First-principles data

optPBE-vdW predicts that Y2LiSb4 (space group P-4m2) has a V/N of 26.2 Å³ per atom.
PET-OMat-S (machine-learned potential) predicts that RuSn (space group Pm-3m) has a V/N of 17.0 Å³ per atom.
PET-OMAD-S (machine-learned potential) gives BaSnN2 (space group I-42d) a V/N of 18.3 Å³ per atom.
GGA-PBEsol gives magnesium telluride (space group F-43m) (biaxially strained by +0.8% in the (001) plane) a V/N of 33.5 Å³ per atom. Measurements on unstrained MgTe (P63mc) find a volume of 32.42 Å³/atom (diffraction).
MACE-MPA-0 (machine-learned potential) predicts that Si2GeP4 (space group Imma) has a V/N of 18.0 Å³ per atom.
r²SCAN+rVV10 predicts that inverse spinel ferroferric oxide (at a pressure of 15 GPa) has a V/N of 10.0 Å³ per atom. When Fe3O4 (Fd-3m) at ambient pressure is measured, the volume is 10.54 Å³/atom (12 K, diffraction).
DFT-LDA gives SrSi2-type barium disilicide a V/N of 24.1 Å³ per atom. When BaSi2 (P-3m1) is measured, the volume is 25.20 Å³/atom (diffraction).
GGA-PBEsol predicts that FeIr7 (space group Fm-3m) (at a pressure of 20 GPa) (remark: not the ground state) has a V/N of 13.0 Å³ per atom.